First-principles data

CaCeFe2O6 (space group R32), at 2 GPa by PET-OMat-S (machine-learned potential) -> V/N 11.7 Å³ per atom
Ti2NbVO8 (space group Cm), -2% biaxial strain in the (001) plane by DFT (PBEsol) -> V/N 11.9 Å³ per atom
AgInSTe (space group I212121), -2.25% uniaxial strain along [010] by PET-MAD-S 1.6 (machine-learned potential) -> V/N 28.7 Å³ per atom
tetragonal SrC2 (space group I4/mmm) by DFT (PBE) -> V/N 19.3 Å³ per atom; vs experimental value: volume = 19.09 Å³/atom (diffraction)
ordered Hf0.5Ti0.5O2 (space group P21/c) by SevenNet-l3i5 (machine-learned potential) -> V/N 11.7 Å³ per atom
ordered PdGe0.5Si0.5 (space group P21) by DFT (LDA) -> V/N 14.7 Å³ per atom
ordered Ga0.5Al0.5As (space group P3m1), -0.8% biaxial strain in the (0001) plane by PET-OMat-S (machine-learned potential) -> V/N 23.4 Å³ per atom
Sn2C3 (space group R3m) by rVV10 -> V/N 14.9 Å³ per atom
Ge2BiSbS5 (space group Cm) by PET-OMat-S (machine-learned potential) -> V/N 25.1 Å³ per atom
LiMnPO4 (space group R-3) by MACE-MPA-0 (machine-learned potential) (remark: not the ground state) -> V/N 12.5 Å³ per atom; vs experimental value: LiMnPO4 (Pnma): volume = 10.81 Å³/atom (diffraction)
ordered NiGe0.5Si0.5 (space group Pmc21), -1.2% biaxial strain in the (001) plane by rev-vdW-DF2 -> V/N 12.9 Å³ per atom
CuSO4 (space group Pmn21) by DFT (PBEsol) -> V/N 11.0 Å³ per atom; vs experimental value: CuSO4 (Pnma): volume = 11.27 Å³/atom (100 K, diffraction)
ordered HgS0.75Te0.25 (space group P-4m2), Pmm2 order by DFT (PBEsol) -> V/N 27.6 Å³ per atom
ordered Zr0.25Ti1.75N (space group Amm2), -1% uniaxial strain along [001] by DFT (r2SCAN) -> V/N 12.7 Å³ per atom
CaPbTi2O6 (space group P4mm) by DFT (PBEsol) -> V/N 12.0 Å³ per atom
ordered Mg0.25Zn0.75O (space group P3m1), +3% biaxial strain in the (0001) plane by PET-MAD-S 1.6 (machine-learned potential) -> V/N 12.1 Å³ per atom
Ni3AuCu2Sn2 (space group Pm) by PET-OMat-S (machine-learned potential) -> V/N 14.4 Å³ per atom
ordered Mg0.25Hg0.75 (space group Pm-3m) by DFT (PBEsol) -> V/N 21.6 Å³ per atom
Sc2Se3 (space group Pnma), +1% biaxial strain in the (100) plane by DFT (PBE) -> V/N 21.7 Å³ per atom
MgTiO3 (space group C2/m), +3% biaxial strain in the (001) plane by MACE-MPA-0+D3(BJ) (machine-learned potential) -> V/N 10.9 Å³ per atom; vs experimental value: unstrained MgTiO3 (R-3): volume = 10.26 Å³/atom (diffraction)
SiO2 (space group C2) by PBE+D3 -> V/N 14.4 Å³ per atom; vs experimental value: SiO2 (P3221): volume = 12.56 Å³/atom (298 K, diffraction)
Mg5ZnO6 (space group C2/m) by PBEsol+D3 -> V/N 9.3 Å³ per atom
B6N5P (space group P-6m2), at 8 GPa by r²SCAN+D3(BJ) -> V/N 8.9 Å³ per atom
ordered Zr0.5Ti0.5Se2 (space group R-3m) by DFT (r2SCAN) -> V/N 21.1 Å³ per atom; vs experimental value: Zr0.5Ti0.5Se2 (P2/m): volume = 23.13 Å³/atom (diffraction)